DFT results

LaAlGe (P63/mmc, No. 194) by r²SCAN -> reflectance (λ = 450 nm) 42 %, reflectance (λ = 550 nm) 45 %, reflectance (λ = 633 nm) 50 %, reflectance (λ = 650 nm) 53 %
Pd6AlTe (P4/mmm) by r²SCAN -> intraband plasma frequency 3.15 eV, root-mean-square Fermi velocity 3.63 ×10⁵ m/s, ρ0 × λ 19.4 ×10⁻¹⁶ Ω m², lowest plasma frequency ωp 2.16 eV, max. plasma freq. 3.55 eV, resistivity × MFP along the best axis 15.1 ×10⁻¹⁶ Ω m²
Pt2Ag6Au (C2/m, No. 12) by r²SCAN -> intraband plasma frequency 6.06 eV, root-mean-square Fermi velocity 9.25 ×10⁵ m/s, ρ0 × λ 13.3 ×10⁻¹⁶ Ω m², lowest plasma frequency ωp 5.65 eV, max. plasma freq. 6.31 eV, resistivity × MFP along the best axis 12.3 ×10⁻¹⁶ Ω m²
SrPd2Pt (R-3m, No. 166) by r²SCAN -> palladium 4d occupation number per atom 9.4, band center ε_4d − EF of occupied Pd states -2.68 eV, platinum 5d occupation number per atom 9.2, band center ε_5d − EF of occupied Pt states -2.59 eV
PdPt2Ag (R-3m, No. 166) by r²SCAN -> C11 346 GPa, C12 154 GPa, C13 136 GPa, C33 287 GPa, C44 37.4 GPa, C14 14.1 GPa
La2YRh2 (P4/mbm, No. 127) by r²SCAN -> mean net atomic charge of La from Bader analysis 1.21 e, mean net atomic charge of Y from Bader analysis 1.01 e, mean net atomic charge of Rh from Bader analysis -1.72 e
Ca2Pd2Cd (Immm, No. 71) by r²SCAN -> intraband plasma frequency 5.11 eV, root-mean-square Fermi velocity 7.47 ×10⁵ m/s, ρ0 × λ 14.8 ×10⁻¹⁶ Ω m², lowest plasma frequency ωp 4.64 eV, max. plasma freq. 5.77 eV, resistivity × MFP along the best axis 12.0 ×10⁻¹⁶ Ω m²
Na2PaS3 (C2/m, No. 12) by r²SCAN -> me* 8.70 mₑ
Ba8Ga2Sn (C2/m, No. 12) by r²SCAN -> mean net atomic charge of Ba from Bader analysis 0.85 e, mean net atomic charge of Ga from Bader analysis -2.22 e, mean net atomic charge of Sn from Bader analysis -2.37 e
NpMoO4 (Cmmm, No. 65) by r²SCAN+U -> size of the spin moment per neptunium atom with spin-orbit interaction included 1.88 μB, size of the spin moment per molybdenum atom with spin-orbit interaction included 1.68 μB, net spin moment with SOC 4.88 μB per formula unit
Hf2Zr4Ti (C2/m, No. 12) by r²SCAN -> mean net atomic charge of Hf from Bader analysis -0.24 e, mean net atomic charge of Zr from Bader analysis 0.09 e, mean net atomic charge of Ti from Bader analysis 0.12 e
CdMn3I8 (R-3m, No. 166) by r²SCAN+U+rVV10 -> electron effective mass in the ab plane 0.33 mₑ, electron effective mass along c 0.74 mₑ
Tl4Bi2S5 (Pnma) by HSE -> calculated lowest direct bandgap 1.48 eV, calculated band gap with SOC 1.08 eV, calculated minimum vertical band gap in the presence of SOC 1.15 eV
Sr3SbO6 (R-3, No. 148) by r²SCAN -> DOS at EF 0.71 per eV per atom
Ti2RhIr (Cmmm, No. 65) by r²SCAN -> DOS at EF 1.06 per eV per atom
Ca3Pd2Sb4 (C2/m, No. 12) by r²SCAN+rVV10 -> worst-axis ρ0λ 54.8 ×10⁻¹⁶ Ω m²
Hf3Zr2Ge4 (P21/c, No. 14) by r²SCAN -> Hf-5d N(EF) per eV per Hf atom 0.83, Zr-4d N(EF) per eV per Zr atom 0.83, Ge-4s N(EF) per eV per Ge atom 0.009, Ge-4p N(EF) per eV per Ge atom 0.11
La4PtAg (F-43m) by r²SCAN (remark: metallic, and in good metals electrons carry most of the heat) -> K/G 3.60, longitudinal speed of sound 2.86 km/s, transverse elastic wave velocity vt 1.29 km/s, Debye-averaged speed of sound 1.45 km/s, Debye temperature θD 139 K, κ_min 0.31 W/(m K)
ordered Nb3In0.25Al0.75 (Pmmm, No. 47) by r²SCAN -> average volume per atom 17.7 Å³ per atom
C14H12MnNO3 (P-1, No. 2) by HSE -> calculated lowest direct bandgap 3.87 eV, calculated band gap with SOC 3.86 eV
NbFeOsGa (F-43m, No. 216) by r²SCAN -> formation enthalpy -0.19 eV/atom
MgAlF5·2H2O (Imma) by HSE -> calculated electronic band gap 8.23 eV
Na2TlInSe4 (I-4, No. 82) by r²SCAN+rVV10 -> thallium 6s occupation number per atom 1.2, occupied Tl 6s band centre relative to the VBM -6.11 eV, thallium 6p occupation number per atom 1.5, indium 5s occupation number per atom 1.0, occupied In 5s band centre relative to the VBM -5.65 eV, indium 5p occupation number per atom 1.6
Mg8RhZn2 (C2/m, No. 12) by r²SCAN -> G 27.8 GPa, Young's modulus 70.5 GPa, Poisson coefficient 0.27, density 3.38 g cm⁻³, bulk modulus 50.5 GPa, A^U 0.83
YAlTe2 (Pm, No. 6) by r²SCAN+rVV10 -> slope of Eg versus pressure -49.2 meV/GPa, calculated band gap volume deformation potential 2.74 eV, calculated direct-gap volume deformation potential aV 2.65 eV, bulk modulus 55.7 GPa
MoGaAl (P-1) by r²SCAN -> DOS at EF 0.22 per eV per atom
Mg6PtGa2 (P-62m, No. 189) by r²SCAN -> lightness in the CIE L*a*b* color space 90, CIE 1976 a* coordinate 0.00, CIELAB b* 4, colour coordinate C* (CIELAB) 4
SrHfF6 (Cmme, No. 67) by r²SCAN -> average volume per atom 13.6 Å³ per atom [measured: SrHfF6 (P21/c): volume 15.94 Å³/atom (293 K, diffraction)]
AcH2Br (P-3m1, No. 164) by r²SCAN+rVV10 -> principal component of the electric field gradient at the actinium site 12.6 ×10²¹ V/m², Ac quadrupolar asymmetry parameter ηQ 0.00, principal component of the electric field gradient at the bromine site 0.25 ×10²¹ V/m², Br quadrupolar asymmetry parameter ηQ 0.00, magnitude of e²qQ/h at the Br site 1.86 MHz, highest NQR transition frequency for Br 0.929 MHz
La2Pd2Se (R-3m, No. 166) by r²SCAN+rVV10 -> bulk elastic modulus 76 GPa
Na4EuSi2Se6 (C2, No. 5) by r²SCAN+rVV10 shifted to the HSE06 gap -> calculated energy difference ΔE (absorption onset minus band gap) 0.07 eV, absorption threshold for vertical transitions at α = 10 μm⁻¹ 5.53 eV, α at 589 nm (direct transitions only) 0.00 per μm, maximum theoretical PV efficiency for a 0.5-micrometer-thick absorber (direct absorption only) 9.0 %
Ti2MnSi2 (Immm) by r²SCAN -> largest spin magnetic moment in an atom-centered sphere 2.88 μB